We ran TM on Pt3Rh2Ir2Fe2 [Cm] (remark: not the ground state) and found that its calculated band gap is 0.00 eV.
We ran HISS on the (110) surface of Ba5AuAg4 [P4/mmm] (11.3 Å film) and found that its calculated band gap is 0.00 eV.
When a (101)-cut slab of PdTi2 (about 12 Å thick, with Bi for the outermost Ti) is calculated with HSE06 hybrid DFT, the calculated band gap is 0.00 eV.
We ran GW (G₀W₀@HSE06) on RbLiZnS2 [F222] and found that its calculated band gap is 4.50 eV.
When PtPdCaGe2 [P4/nmm] is calculated with SG4, the calculated band gap is 0.00 eV.
When the (100) facet of Ga4GeSb2Te [I-42m] (9.0 Å film) is calculated with HSE06 hybrid DFT, the calculated band gap is 0.49 eV.
We ran HSE12s on the (100) facet of Pd2BaSb2 [P4/nmm] (7.1 Å film) and found that its calculated band gap is 0.00 eV.
When the (100) facet of TaZrC2 [P4/nmm] (6.4 Å film) is calculated with MS1, the calculated band gap is 0.00 eV.
We ran HISS on a sheet of ScAgP2Se6 [P-31c] (1 layer) and found that its calculated band gap is 3.07 eV.
We ran HISS on Au2LaCa2 [P4/mbm] and found that its calculated band gap is 0.00 eV.
When MnAgO2 (C2/m) is measured, the band gap is 1.43 eV (powder, indirect optical transition). We ran PBEsol+SOC on MnAgO2 [C2/m] (remark: not the ground state) and found that its calculated band gap is 0.00 eV.
When Mg2CdZnO4 [P3m1] is calculated with HSE06 hybrid DFT, the calculated band gap is 2.28 eV.
We ran DFT (PBEsol) on the (10-10) facet of GaCu2PtSc4 [R-3m] (4.0 Å film) and found that its calculated band gap is 0.00 eV.
When Cr6ZrP4 [P-6m2] is calculated with PBEsol+SOC, the calculated band gap is 0.00 eV.
When the (11-20) facet of Pb3Mg2S3Se2 [R3m] (6.0 Å film) is calculated with r2SCAN meta-GGA, the calculated band gap is 0.60 eV.
We ran HSE03 on Zr2CoPt [Pmc21] and found that its calculated band gap is 0.00 eV.
When ordered HfSb0.25As0.25P0.5 [P-6m2] is calculated with HSE06 hybrid DFT, the calculated band gap is 0.00 eV.
When a (100)-cut slab of RuB2 (about 10 Å thick, with Ir for the outermost Ru) is calculated with HSE06 hybrid DFT, the calculated band gap is 0.00 eV.
We ran r2SCAN meta-GGA on ordered Mg0.25Hg0.25Zn0.5Te [P3m1] and found that its calculated band gap is 0.91 eV.
When the (001) surface of CsAlSe2 [C2/c] (11.1 Å film) is calculated with r2SCAN meta-GGA, the calculated band gap is 3.04 eV.
We ran HSE06 hybrid DFT on GaAu2CaGe [P4/nmm] and found that its calculated band gap is 0.00 eV.
In the lab, bulk Cu2SrAs2 (I4/mmm) shows a band gap of 0 eV (metallic, no gap). When the (100) facet of Cu2SrAs2 [P4/nmm] (4.2 Å film) is calculated with HSE12s, the calculated band gap is 0.00 eV.
When VZrHf5Sb2 [Amm2] is calculated with DFT (PBEsol), the calculated band gap is 0.00 eV.
We ran r2SCAN meta-GGA on tetragonal perovskite SrCsCl3 and found that its calculated band gap is 5.92 eV.
We ran HSE06 hybrid DFT on a (100) film of LaPtAuSi2 (about 11 Å thick (on the ordered crystal's own axes)) and found that its calculated band gap is 0.00 eV.
We ran DFT-LDA on a (100)-cut slab of Ba2As (about 10 Å thick, with La for the outermost Ba) and found that its calculated band gap is 0.00 eV.
When La2ScAlO6 [R-3] is calculated with DFT-LDA, the calculated band gap is 4.28 eV.
We ran MS0 on the (101) surface of Hf2TiRh3 [P4/mmm] (8.8 Å film) and found that its calculated band gap is 0.00 eV.
As measured, bulk Ni3P (I-4) has a band gap of 0 eV (a metal, no gap). We ran HISS on the (001) surface of Ni3P [Cmcm] (6.6 Å film) and found that its calculated band gap is 0.00 eV.
We ran DFT (PBEsol) on the (010) surface of NdY3S6 [P21/m] (3.9 Å film) and found that its calculated band gap is 0.56 eV.
When Cs2GeCl3Br [Fmm2] is calculated with evGW0@r2SCAN, the calculated band gap is 2.82 eV.
We ran HSE12 on In2Au4Sb [R-3m] and found that its calculated band gap is 0.00 eV.